Simulation summary

[OFR2] L10 FePt in P4/mmm, at a pressure of 3 GPa: density of states within about 0.2 eV of the Fermi level = 0.599 states/eV per atom, mean Fermi velocity = 5.504 10⁵ m/s, spin polarisation near the Fermi level = -37.93 %, largest spin moment on one atom = 2.939 μB [experiment: FePt (P4/mmm): ordered moment 2.8 μB (for Fe, by neutron diffraction, on a bulk sample)]
[HSE] ordered Cs₀.₅Rb₀.₅S in Imm2: calculated band gap = 2.82 eV
[optB86b-vdW] Sr2Cu2GeSi in P4mm: calculated band gap = 0.00 eV
[r²SCAN] AlBiO₃ in C2/m, (001)-plane biaxial strain: +1%: lowest optical phonon at the zone centre (negative if imaginary) = 70.98 cm⁻¹